Simulation summary

1. Mn<sub>4</sub>Be<sub>3</sub>Si<sub>3</sub>O<sub>12</sub>S (space group P-43n): optB88-vdW atomic volume 12.3 Å³/atom; vs experiment: volume = 12.14 Å³/atom (diffraction)
2. pyrite-type RhSe2 (space group Pa-3): optB88-vdW atomic volume 19.0 Å³/atom; vs experiment: volume = 17.84 Å³/atom (diffraction)